Simulation summary

With DFT (r2SCAN), we obtain for Ta2O5 (Cmmm, No. 65) a volume of 13.8 Å³ per atom. In the lab, Ta2O5 (Pmmm) shows a volume of 12.73 Å³/atom (diffraction).